With DFT-PBEsol, we obtain for rhombohedral NaLi2Ac3Sb3H3 (R3) (remark: doubtful) an average high-frequency dielectric constant of 11.99 and a static refractive index n(0) averaged over directions of 3.462. With TM, we obtain for cubic Cu3AsSe4 (P-43m) a density of states within about 0.2 eV of the Fermi energy of 0.366 states/eV per atom. With mBEEF, we obtain for cubic Mg3FeO4 (Pm-3m) (remark: not the ground state) a cell volume per atom of 9.5 Å³ per atom. Calculations on rocksalt PbSe (+1.2% equibiaxial strain in (110)) with DFT-r2SCAN (remark: without LO-TO splitting) yield a highest-frequency Γ mode without LO–TO splitting of 32 cm^-1. In experiments on unstrained PbSe (NaCl type, Fm-3m), the zone-centre TO phonon is 44 cm⁻¹ (77 K). With DFT-PBEsol, we obtain for orthorhombic MnPtNi4 (Cmmm) a lowest optical phonon frequency at Γ (imaginary shown as negative) of 144.2 cm^-1. Calculations on monoclinic BaHfSb2O8 (C2/m) with DFT-PBEsol yield a bulk modulus B of 38 GPa. Calculations on Se2S (C2) (+1% biaxial strain in the (010) plane, other dimensions held) with HSE06+D3 yield a calculated E_g of 2.51 eV. Calculations on tetragonal InGaAl2Sb4 (P-4m2) with DFT (LDA) yield an isotropic shear modulus μ (Hill approximation) of 29.80 GPa, an E_Hill of 75.48 GPa, a C11 of 99.36 GPa, a C12 of 22.62 GPa and a C13 of 39.95 GPa. With TPSS, we obtain for trigonal Mg4GeSiO8 (P3m1) a cell volume per atom of 10.9 Å³ per atom. With DFT-r2SCAN, we obtain for rhombohedral KYSeTe (R3m) a cell volume per atom of 32.3 Å³ per atom. With DFT-r2SCAN, we obtain for anti-rutile Ti2N (+1.5% strain along the [110] axis, no transverse cell relaxation) a nearest-neighbor distance averaged over all atoms of 2.076 Å, a shortest bond length from Ti to its first coordination sphere of 2.069 Å and a d_max from Ti to its first coordination shell of 2.105 Å. Calculations on Si5GeSn4 (I-4m2) (at 8 GPa) with DFT-HSE06 yield a lowest optical phonon frequency at Γ (imaginary shown as negative) of 53.58 cm^-1. Calculations on hexagonal YNbN2 (P6_3/mmc) with PET-OMAD-S (machine-learned potential) yield an isotropic shear modulus μ (Hill approximation) of 153.2 GPa, an E_Hill of 375.2 GPa, a C11 of 407.7 GPa, a C12 of 145.8 GPa, a C13 of 114.0 GPa and a C33 of 478.0 GPa. With DFT-HSE06, we obtain for tetragonal Y2Zr2Ag (I4/mmm) a calculated E_g of 0.00 eV. Calculations on rhombohedral Hg3CdSe4 (R3m) (fixed Hg3ZnSe4 cell) with DFT-HSE06 yield a calculated smallest valence-to-conduction band gap at the same k-point of 0.231 eV. With HISS, we obtain for monoclinic RaS2 (C2/c) (+0.8% equibiaxial strain in (001)) a lowest optical phonon frequency at Γ (imaginary shown as negative) of 52.64 cm^-1. Calculations on cubic LiHfPtIn (F-43m) with DFT-r2SCAN yield a density of 12.19 g cm⁻³, a nearest-neighbor distance averaged over all atoms of 2.798 Å, an a-axis length of 6.462 Å and a ⟨d⟩ from the In site to its 8 NNs of 2.798 Å. Calculations on YNiSb (P63/mmc) with PET-OMat-S (machine-learned potential) yield a lowest optical phonon frequency at Γ (imaginary shown as negative) of -62.96 cm^-1. With vdW-DF2, we obtain for In2SnF4 (I4/mmm) a cell volume per atom of 21.7 Å³ per atom. Calculations on trigonal LiIrS2 (P-3m1) with TPSSh yield a calculated smallest valence-to-conduction band gap at the same k-point of 2.061 eV. Calculations on tetragonal Ta3Cr (P4/mmm) (+1% equibiaxial strain in (100)) with DFT-r2SCAN (remark: without LO-TO splitting) yield a highest-frequency Γ mode without LO–TO splitting of 256 cm^-1. With r2SCAN+SOC, we obtain for L12 FePt3 (-1.6% equibiaxial strain in (001)) (remark: not the ground state) a magnetic moment per atom of 1.15 μ_B/atom. Experimentally, unstrained Fe0.25Pt0.75 (alloy, Fm-3m) has a saturation moment per atom of 0.94 μB (4.2 K, magnetization). With DFT-r2SCAN, we obtain for tetragonal Ge3Si2C (I-4m2) (-0.5% equibiaxial strain in (001)) a density of states within about 0.2 eV of the Fermi energy of 0.025 states/eV per atom, an E_strained − E_unstrained of 0.591 meV/atom and an average in-plane stress (tensile positive) of -0.996 GPa. Calculations on tetragonal GaAl2PAs2 (I-4m2) (-1% [001] uniaxial strain) with GFN1-xTB (tight binding) yield an E_strained − E_unstrained of 0.374 meV/atom and an axial stress under uniaxial loading (tensile positive) of -0.541 GPa.